DFT results

| Crystal | Symmetry | Case | experiment | Theory | Cell volume per atom [A^3/atom] |
|---|---|---|---|---|---|
| Cd1 O3 Se1 | Pnma, #62 | - | volume 13.43 Å³/atom (298 K, diffraction) | PBEsol | 13.5 |
| Co1 Ge2 Pt2 | Amm2, #38 | pressure: 2.5 GPa | - | PBE | 15.1 |